compound & symmetry & system & theory & remark & result & lab value \\
\hline
VO2 & I4/mmm & +1% biaxial strain in the (100) plane & GGA-PBEsol & - & volume 23.1 Å³ per atom & unstrained VO2 (P21/c): volume = 9.84 Å³/atom (diffraction) \\
BCd$_2$O$_6$V & R3 & same cell size and shape as Mg$_2$BVO$_6$ & GGA-PBEsol & - & hole mass (harmonic mean over directions) 1.734 m_e & - \\
Ge$_3$Os$_2$ & P$\bar{4}$c2 & - & MACE-MPA-0 (machine-learned potential) & - & energy of formation -0.07 eV per atom & - \\
Na3AuO2 & R-3c & - & MACE-MPA-0+D3(BJ) (machine-learned potential) & - & elastic constant C44 6.90 GPa; Poisson's ratio (Hill average) 0.398; longitudinal speed of sound in a polycrystal 3.419 km/s; transverse speed of sound in a polycrystal 1.409 km/s; elastic Debye temperature 190.1 K & - \\
CNNb$_2$ & P4/mmm & under biaxial strain of +1% in the (001) plane, other dimensions fixed & LDA & - & density of states within about 0.2 eV of the Fermi level 0.454 states/eV per atom; mean Fermi velocity 7.737 10⁵ m/s & - \\
O$_6$SnSr$_2$Zr & P4/mbm & - & r²SCAN & - & energy relative to the I4/m order 9.610 meV/atom & - \\
Ge$_3$O$_8$Sn & Cmmm & - & GGA-PBE & - & volume 10.8 Å³ per atom & - \\
HfZrO4 & I41/a & - & vdW-DF-cx & doubtful: it includes the strain energy of another functional's geometry & energy relative to the R-3m structure -20.98 meV/atom & - \\
S$_6$SeZn$_7$ & Imm2 & under biaxial strain of -1.5% in the (001) plane, other dimensions fixed & GGA-PBEsol & - & calculated smallest direct gap 1.866 eV & - \\
Ga$_3$In$_2$Sb$_5$ & Imm2 & - & PET-MAD-S 1.6 (machine-learned potential) & - & bulk modulus 45 GPa & - \\
GeIr$_2$Ni$_2$Si & P3m1 & - & WC & - & density of states within about 0.2 eV of the Fermi level 0.592 states/eV per atom & - \\
AlBiS$_3$ & P2$_1$/m & - & GGA-PBEsol & - & mean electron mass 0.41 electron masses & - \\
Cd$_3$In$_2$Pt$_3$ & Pmm2 & -1% strain applied along the [010] axis & GGA-PBE & - & longest distance from Cd to its first shell of neighbours 3.192 Å; mean transverse strain 0.390 % & - \\
HgMgSe2 & P3m1 & P3m1 order with 12% unlike pairs & SevenNet-l3i5 (machine-learned potential) & - & energy relative to the P63mc order -18.57 meV/atom & - \\
BeMgS$_4$Zn$_2$ & R3m & - & HSE & - & calculated smallest direct gap 3.996 eV & - \\
AlCaCuSb$_2$ & P3m1 & +0.75% biaxial strain parallel to (0001) & SevenNet-0 (machine-learned potential) & - & volume 26.5 Å³ per atom & - \\
LaPd2As2 & P4/mmm & - & PW91 & without LO-TO splitting & top optical phonon 193 cm⁻¹ & - \\
AlMg$_3$ & Pm$\bar{3}$m & - & GGA-PBE & - & elastic Debye temperature 413.6 K & - \\
Se$_4$SnTi & Imma & -1.5% biaxial strain parallel to (001) & GGA-PBE & - & density of states within about 0.4 eV of the Fermi level 0.338 states/eV per atom & - \\
Hf2Ti2TaN5 & R3m & - & TPSS & doubtful: it includes the strain energy of another functional's geometry & energy of formation -1.64 eV per atom & - \\
3C-aluminium nitride & - & - & LDA & - & calculated smallest direct gap 4.378 eV & AlN (F-43m): smallest direct gap = 5.93 eV (film, spectroscopic ellipsometry) \\
Ga$_3$Hf$_3$Ti$_2$ & P6$_3$/mcm & +1.2% biaxial strain parallel to (0001) & LDA & - & volume 17.3 Å³ per atom & - \\
GeSi3C3Sn & Pmm2 & +3% uniaxial strain along [100], other dimensions held & GGA-PBE & - & density of states within about 0.2 eV of the Fermi level 0.150 states/eV per atom; uniaxial stress, positive in tension 8.130 GPa & - \\
Ge$_2$Si$_3$Sn & Imm2 & - & GGA-PBE & doubtful: it includes the strain energy of another functional's geometry & energy of formation 0.09 eV per atom & - \\
InSbSe$_3$ & - & sheet, same cell size and shape as BiSbSe$_3$ & GGA-PBEsol & doubtful & ionization potential 5.45 eV & - \\
In3GaP4 & P-43m & -3% uniaxial strain along [110] & r²SCAN & - & calculated band gap 0.96 eV & In0.75Ga0.25P (P63mc): band gap = 1.6 eV (nanostructure, 10 K, photoluminescence assigned to band-to-band emission) \\
HfSnS4 & P-3m1 & - & LDA & - & bulk modulus 41 GPa & - \\
Ga2Al3As5 & I-4m2 & +1.6% biaxial strain in the (001) plane, other dimensions held & r²SCAN+D3(BJ) & - & hole mass (harmonic mean over directions) 0.235 m_e; energy relative to the unstrained cell 6.004 meV/atom; mean in-plane stress, positive in tension 2.626 GPa & - \\
15R-ZnS & R3m & - & GGA-PBE & - & volume 20.6 Å³ per atom & volume = 19.85 Å³/atom (15-layer polytype, diffraction) \\
AgSc & P4/nmm & - & GGA-PBEsol & - & volume 19.6 Å³ per atom & AgSc (Pm-3m): volume = 19.86 Å³/atom (diffraction) \\
Cd3Hg2S2Te3 & Cm & -3% biaxial strain in the (001) plane & r²SCAN & - & calculated band gap 0.15 eV & - \\
B2 TaRu & Pm-3m & - & MS2 & - & volume 15.5 Å³ per atom & volume = 16.19 Å³/atom (diffraction) \\